1. (100) Zn$_{3}$O$_{2}$S surface (Imm2, No. 44), film 6.9 angstroms in thickness: PBE+D3+U valence band maximum below the vacuum level 6.2 eV
2. GaAl$_{4}$As$_{4}$Sb (Cm, No. 8), v$_\text{As}$ (q = 0) defect (site 4 of 4), 30-atom simulation cell, with respect to the elemental phases: PBE (remark: doubtful) defect formation enthalpy ΔH$_{f}$ 3.4 eV
3. NbWSe$_{4}$ (C2/m, No. 12), 2D slab, 1L nanosheet: r2SCAN+D3(BJ) work function φ 5.5 eV
4. γ-lithium aluminate: PBE volume 11 Å³/atom; vs measured: volume 10.43 Å³/atom (345 K, diffraction)